DFT results

Crystal  Space group  System  Method  Result  measured
Ba₂H₃Br  No. 164  -  r2SCAN+D3(BJ)  volume 21.4 Å³ per atom  volume 21.56 Å³/atom (diffraction)
HfTiSe₂Te₂  No. 156  -  HSE06+D3(BJ)  bulk modulus 39 GPa  -
MgCd5Se6  C222  -  AK13  mean electronic relative permittivity 5.038; long-wavelength refractive index (mean over directions) 2.244  -
Li₃Ti₃Ir₃SnSi₂  No. 44  +1.5% biaxial strain in the (100) plane  HSE06  calculated smallest direct gap 1.841 eV; energy relative to the unstrained cell 6.882 meV/atom; mean in-plane stress, positive in tension 5.167 GPa  -